Computed values

At the DFT-r2SCAN level, Ti2SnB [R-3m] shows a volumetric mass density of 6.12 g/cm³, a cohesive energy of 5.21 eV per atom and a total DOS at the Fermi energy of 0.62 per eV per atom.
According to r2SCAN+rVV10, ZnBaGe₂Se₆ [No. 1] has an average volume per atom of 26.4 A^3/atom.
At the DFT-r2SCAN level, Ca3Lu4O9 [C2/m] shows a total magnetic moment per atom of 0.00 μB per atom.
According to DFT-r2SCAN, the (112) surface plane of D022 Al₃Ti has an E_surf of 1.62 J/m^2.
According to DFT-PBE, ScRbS₂ [No. 166] has a volumetric mass density of 3.28 g/cm³, a ΔE vs. competing phases of -94 meV/atom and a cohesive energy of 4.48 eV per atom.
According to r2SCAN+U, Ni₃Mg₂O₈ [No. 166] (ISPIN = 1) has a volumetric mass density of 4.67 g/cm³.
At the r2SCAN+rVV10 level, Cs2Mg(TeO3)2 [P-3m1] shows an E_form of -1.73 eV per atom.
At the r2SCAN+U level, Li2MnSiO4 [Pm] shows a total magnetic moment per atom of 0.00 μB per atom.
At the DFT-PBE level, CoGeTe [No. 14] shows an average volume per atom of 18.3 A^3/atom.
At the DFT-r2SCAN level, Al₄Nb₄Ti₂C₉ [No. 166] shows a G of 164 GPa and an elastic modulus (E) of 400 GPa.
At the DFT-HSE06 level, Ca2Bi [I4/mmm] shows a theoretical energy band gap of 0.47 eV.
According to DFT-r2SCAN, MoSi2-type PdZr₂ has a K0 of 130 GPa.
At the DFT-PBE level, LiNbCoGa [F-43m] shows a theoretical Eg^dir of 1.16 eV.
According to DFT-PBE, TiMo2N3 [P-3m1] has a total magnetic moment per atom of 0.00 μB per atom.
Experiment gives SrB4O7 (Pmn21) a volume of 8.42 Å³/atom (diffraction). According to DFT-HSE06, SrB₄O₇ [No. 31] has an average volume per atom of 8.4 A^3/atom.
According to DFT-HSE06, GaTmO₃ [No. 194] (remark: 4f levels left out) has a theoretical Eg^dir of 4.85 eV.
According to DFT-PBE, CrMn2C [Pnma] has a volumetric mass density of 7.74 g/cm³, a ΔE vs. competing phases of 7 meV/atom, a cohesive energy of 5.03 eV per atom and a total DOS at the Fermi energy of 1.02 per eV per atom.
At the DFT-PBE level, IrWSi [No. 62] shows a total magnetic moment per atom of 0.00 μB per atom.
According to DFT-HSE06, ordered Cs₀.₅K₀.₅SnBi [No. 156] has a theoretical Eg^dir of 0.30 eV, a volumetric mass density of 5.53 g/cm³ and a ΔE vs. competing phases of 6 meV/atom.
In experiments on TiNiO3 (R-3), the ordered moment is 2.25 μB (powder, for Ni, neutron diffraction) and the saturation moment per atom is 0.446 μB (in a saturating field, 1.5 K, pulsed-field magnetisation). At the r2SCAN+U level, LiNbO3-type TiNiO₃ shows a maximum local magnetic moment of 1.67 μ_B, a magnetic polarization J of 0.00 T and an energy of the lowest non-ferromagnetic order relative to the ferromagnetic state of -7 meV per magnetic atom.
According to DFT-r2SCAN, Zn₃EuLiO₅ [No. 160] has an E_form of -2.00 eV per atom.
According to DFT-r2SCAN, FeMn₂AgSe₄ [No. 121] has a volumetric mass density of 5.01 g/cm³, a ΔE vs. competing phases of -2 meV/atom and a cohesive energy of 3.64 eV per atom.
According to DFT-r2SCAN, Ca2BN2(N3) [I-4m2] has an average volume per atom of 14.4 A^3/atom.
At the DFT-r2SCAN level, LiHB2O4 [Pc] shows a volumetric mass density of 2.74 g/cm³, a ΔE vs. competing phases of 38 meV/atom and a cohesive energy of 5.70 eV per atom.